DFT results

| Formula | Space group | experiment | Method | Average volume per atom [Å3/atom] |
|---|---|---|---|---|
| LuVSe4 | I41/a, tetragonal | - | LDA | 22.7 |
| copper germanium selenide | P31m, trigonal | Cu2GeSe3 (Cc): volume = 21.48 Å³/atom (293 K, diffraction) | PBEsol | 21.4 |
| CsAlSeS | Ama2 | - | PBEsol | 35.0 |
| Pd2NiAl3 | P4/mmm, tetragonal | - | PET-OMat-S (machine-learned potential) | 13.7 |
| Al2In2PAsSb2 | Fmm2 | - | MACE-MPA-0 (machine-learned potential) | 28.5 |
| In3GaAl2P2As4 | P1, triclinic | - | PBEsol | 24.4 |
| KCoSe2 | R3m, rhombohedral | - | BLYP | 23.1 |
| Lu2ZrP3 | I4/mmm, tetragonal | - | r2SCAN | 20.0 |